Simulation summary

vdW-DF-cx run on TiN (titanium nitride) finished: magnetization M = 0.00 μ_B/atom
optB86b-vdW run on Pb2VO2(SeO3)2Cl (space group P21) finished: enthalpy of formation = -1.46 eV/atom
DFT-PBEsol run on Zr2InC MAX phase finished: a-axis length = 3.330 Å, lattice constant c = 14.926 Å; vs measured: a = 3.34, c = 14.91 Å (MAX phase)
AM05 run on BaLa2In2S7 (barium lanthanum indium sulfide) (space group Pbam, No. 55) finished: theoretical Eg (direct) = 1.25 eV
RPBE run on CuNb3O8 (copper niobium oxide) (space group P21/c, No. 14) finished: a-axis length = 7.771 Å, length of lattice vector b = 5.094 Å, lattice constant c = 15.724 Å, unit-cell angle β = 106.45 °; vs measured: a = 7.536 Å (powder X-ray diffraction, on the paper's own axes)
r2SCAN0 run on ZnTe (zinc telluride) finished: highest vibrational frequency at Γ including longitudinal-transverse optical splitting = 210 cm^-1, ωLO(q → 0) = 210 cm^-1; vs measured: zone-centre LO phonon = 25.5 meV (300 K)
BLYP run on antifluorite Be2B (space group Fm-3m, No. 225) finished: isotropic modulus of rigidity = 114 GPa, isotropic modulus of elasticity E = 270 GPa, polycrystalline Poisson's ratio ν = 0.183, single-crystal elastic constant C11 = 257 GPa, single-crystal elastic constant C12 = 84.4 GPa, single-crystal elastic constant C13 = 84.4 GPa; vs measured: shear modulus = 123 GPa (ceramic, ultrasonic velocity)
HSEsol run on rutile RuO2 finished: theoretical band gap = 0.35 eV; vs measured: band gap = 0 eV (rutile, metallic, no gap)